When Ag1 In1 Te4 Zn2 [I-42m, #121] is calculated with HSE06, the calculated VBM–CBM gap is 1.46 eV.

When Ag3 F8 [P2₁/c, #14] is calculated with HSE06, the calculated VBM–CBM gap is 1.87 eV.

We ran HSE06 on KBF4 [F-43m] and found that its calculated VBM–CBM gap is 8.90 eV.

When Bi1 O2 [P4₂/mnm, #136] is calculated with HSE06, the calculated VBM–CBM gap is 0.00 eV. In experiments on Bi1 O2 (C2/c), the optical gap is 2.0 eV (at an unstated temperature).

We ran PBE on Ge1 Mn3 [P6₃/mmc, #194] and found that its calculated VBM–CBM gap is 0.00 eV. Measurements on Ge1 Mn3 (phase not stated) find a band gap of 0 eV (a metal, no gap).

When Cs2LiAuCl6 [C2/m] is calculated with DD-r2SCANH with spin-orbit coupling, the calculated VBM–CBM gap is 2.96 eV.

We ran HSE06 on In2 Pb1 Se4 [Cccm, #66] and found that its calculated VBM–CBM gap is 2.44 eV.

When Ba1 Bi2 Mg1 Mn1 [P-3m1, #164] is calculated with r²SCAN, the calculated VBM–CBM gap is 0.59 eV.